Calculated properties

CaTa2Ru3 in P4/mmm, #123 | r2SCAN meta-GGA | mean atomic volume: 17 A^3/atom
NaSn2SbBr8 in P2/m, #10 | r2SCAN+rVV10 | mean atomic volume: 33 A^3/atom
Rb2LiCeI6 in Fm-3m, #225 | r2SCAN+U | mean atomic volume: 45 A^3/atom
Cs2Cu2Te3 in P-1, #2 | r2SCAN+rVV10 | mean atomic volume: 32 A^3/atom
Pd6Cu5Au in Cmmm, #65 | r2SCAN meta-GGA | mean atomic volume: 14 A^3/atom
Ca4Ag5Sn3 in Cm, #8 | r2SCAN meta-GGA | mean atomic volume: 24 A^3/atom
CaSi(PO4)2 in C2/m, #12 | r2SCAN meta-GGA | mean atomic volume: 11 A^3/atom
Sn2(SO4)3 in R-3, #148 | r2SCAN meta-GGA | mean atomic volume: 15 A^3/atom
hexagonal ScRuSi | r2SCAN meta-GGA | mean atomic volume: 15 A^3/atom
Rb2NaNpF6 in P-1, #2 | r2SCAN meta-GGA | mean atomic volume: 18 A^3/atom
Hf2ZnSi2 in C2/m, #12 | r2SCAN meta-GGA | mean atomic volume: 16 A^3/atom
Cs2AgAsBr6 in Fm-3m | r2SCAN+rVV10 | mean atomic volume: 32 A^3/atom
AgNpI6 in C2/m, #12 | r2SCAN+rVV10 | mean atomic volume: 39 A^3/atom
FeOs2Be3 in P63/mmc, #194 | r2SCAN meta-GGA | mean atomic volume: 10 A^3/atom
Y2CuInSe4 in Cmcm, #63 | r2SCAN+rVV10 | mean atomic volume: 25 A^3/atom
EuMgPd in Pnma, #62 | r2SCAN meta-GGA | mean atomic volume: 23 A^3/atom; vs expt.: volume = 23.96 Å³/atom (diffraction)